At the r²SCAN+rVV10 level, B2NP (P-6m2) (remark: without LO-TO splitting) shows a highest optical phonon frequency at Γ of 1368 cm⁻¹.
At the DFT-PBEsol level, RhCuAl₄ (I422) (+2% axial strain along [001] at fixed cross-section) (remark: doubtful) shows an E(ε) − E(0) of 3.845 meV per atom.
According to GW (G0W0@LDA), Al₂AsSb (P3m1) has a calculated E_g (direct) of 0.576 eV.
At the PET-OMat-S (machine-learned potential) level, InBSb₂ (P4̄m2) shows a second-order elastic constant C44 of 33.73 GPa, a Hill-averaged Poisson ratio of 0.322, a Vickers hardness (empirical model) of 3.371 GPa, a longitudinal sound velocity v_l (polycrystalline) of 3.837 km s⁻¹, a transverse elastic wave velocity in the polycrystal of 1.965 km s⁻¹ and a Debye characteristic temperature from elastic data of 219.8 K.
According to rev-vdW-DF2, ScGeBi3S7 (P3m1) has a heat of formation of -0.76 eV atom⁻¹.
According to DFT-PBEsol, GaAlN₂ (R3m) (+1.5% axial strain along [112̄0] at fixed cross-section) (remark: without LO-TO splitting) has a highest optical phonon frequency at Γ of 697 cm⁻¹.
At the DFT-PBEsol level, SnGe₄Si (Imm2) (under biaxial strain of -2% in the (001) plane) shows a unit cell dimension a of 4.006 Å, a b-axis lattice constant of 4.022 Å, a cell parameter along the c axis of 17.62 Å, a volumetric mass density of 5.117 g/cm³, a mean distance to the closest neighbouring atom of 2.459 Å and a d_min(Si–first shell) of 2.420 Å.
When unstrained SnO (P4/nmm) is measured, the volume is 17.48 Å³/atom (diffraction). At the PBEsol+D3(BJ) level, α-SnO (P4/nmm) (+1.5% biaxial strain in the (001) plane) shows a cell volume per atom of 16.5 A^3/atom.
According to DFT-PBE, Ni₂GeSi (P2₁/m) (remark: doubtful: it includes the strain energy of another functional's geometry) has a heat of formation of -0.39 eV atom⁻¹.
At the DFT-PBEsol level, Ta₃NbN₄ (C2/m) shows a density of electronic states g(E) within roughly 0.4 eV on either side of the Fermi level of 0.172 states/eV per atom and an energy difference ΔE with respect to the Imm2 ordered configuration of -0.546 meV per atom.
According to PW91, BaAl₂PbO₆ (P4/mmm) has a heat of formation of -2.25 eV atom⁻¹.
At the DFT (LDA) level, GeSb₂Se₄ (I4̄m2) (external pressure of 1.5 GPa) shows a cell volume per atom of 24.4 A^3/atom.
According to CHGNet 0.3.0 (machine-learned potential), LaTiNO₂ (Pmma) has a total energy with respect to the Imma structure of 7.59 meV per atom.
According to DFT-r2SCAN, Si₂CGe (Cm) (under biaxial strain of -1% in the (001) plane) has a density of electronic states g(E) within roughly 0.2 eV on either side of the Fermi level of 0.330 states/eV per atom.
According to DFT-PBEsol, Fe4SbAs (P4mm) (-3.6% biaxial strain in the (110) plane, other dimensions held) has a density of electronic states g(E) within roughly 0.2 eV on either side of the Fermi level of 0.958 states/eV per atom, a spin polarisation near the Fermi level of -48.12 %, a maximum site-projected spin moment of 2.279 μ_B, an E(ε) − E(0) of 46.03 meV per atom and an average in-plane normal stress (+ tensile, − compressive) of -16.49 GPa.
At the DFT-r2SCAN level, an isolated sheet of TaZrTiS₆ (remark: doubtful: it includes the strain energy of another functional's geometry) shows a heat of formation of -1.46 eV atom⁻¹.
When CsBr (Pm-3m) is measured, the highest zone-centre phonon is 76.39 cm⁻¹ (measured phonon dispersion). According to DFT-PBEsol, CsCl-type CsBr (Pm3̄m) (remark: without LO-TO splitting) has a highest optical phonon frequency at Γ of 69 cm⁻¹.
According to DFT-PBEsol, InGaAlAs3 (Cm) has a reciprocal of the direction-averaged inverse hole effective mass of 0.093 m_0, a G_Hill of 35.55 GPa, a VRH-averaged elastic modulus E of 90.25 GPa, a Hill-averaged Poisson ratio of 0.270 and a Vickers hardness (empirical model) of 5.368 GPa.
Measurements on MgZn2O3 (alloy, P63mc) find a band gap of 3.99 eV (film, optical transmission). According to HSE06@PBE, MgZn2O3 (R3) (at 10 GPa) has a calculated VBM–CBM gap of 3.53 eV.
At the DFT-PBE level, KCo₂In₉ (P6/mmm) (external pressure of 2 GPa) shows a lowest optical phonon frequency at Γ (imaginary shown as negative) of 29.92 cm⁻¹.
At the DFT (LDA) level, In₂BP₂As (P3̄m1) shows a heat of formation of 0.32 eV atom⁻¹.
According to DFT-PBE, an isolated sheet of VS₂ (-0.75% uniaxial strain along the shortest lattice vector) has a valence band maximum below the vacuum level of 5.86 eV.
At the SevenNet-l3i5+D3(BJ) (machine-learned potential) level, Ga₅Al₃P₄As₄ (Cm) shows a lowest optical phonon frequency at Γ (imaginary shown as negative) of 59.75 cm⁻¹.
According to DFT-PBEsol, Sr₃SnZr₂O₉ (Cmmm) (external pressure of 12 GPa) (remark: doubtful) has a reciprocal of the direction-averaged inverse hole effective mass of 1.119 m_0.
At the vdW-DF-cx level, Na2Zn2CSe (P4mm) (-1.2% uniaxial strain along [001]) shows a reciprocal of the direction-averaged inverse hole effective mass of 0.797 m_0.
According to rev-vdW-DF2, PbZnS₂ (P6̄m2) (external pressure of 1.5 GPa) has a dilatation ΔV/V of -7.275 %.
According to SevenNet-l3i5 (machine-learned potential), tetragonal Ru₂Si₃ (P4̄c2) (under biaxial strain of -0.75% in the (001) plane) has an E(ε) − E(0) of 1.546 meV per atom and an average in-plane normal stress (+ tensile, − compressive) of -2.260 GPa.
When Hg3Bi2S2Cl8 (C2/m) is measured, the volume is 26.40 Å³/atom (293 K, diffraction). At the r²SCAN+D3(BJ) level, Hg₃Bi₂S₂Cl₈ (C2/m) shows a cell volume per atom of 26.6 A^3/atom.
At the DFT-PBE level, Li₂TiMoO₆ (R3̄) (remark: doubtful: it includes the strain energy of another functional's geometry) shows a heat of formation of -2.30 eV atom⁻¹.
At the LDA+U level, Ca₃MnO₄ (C2/m) (+1% equibiaxial strain in (010), other strain components zero) shows a magnetic moment of 0.62 μ_B/atom.
When BiCuSeO (P4/nmm) is measured, a = 3.921, c = 8.913 Å (298 K) and the density is 8.9 g/cm³ (298 K, theoretical density from unit cell). According to DFT (LDA), BiCuSeO (P4/nmm) has a unit cell dimension a of 3.865 Å, a cell parameter along the c axis of 8.827 Å, a volumetric mass density of 9.256 g/cm³ and a mean distance to the closest neighbouring atom of 2.383 Å.
According to PET-OMAD-S (machine-learned potential), ZrNb₇N₈ (Pmmm) has a bulk modulus K of 313 GPa.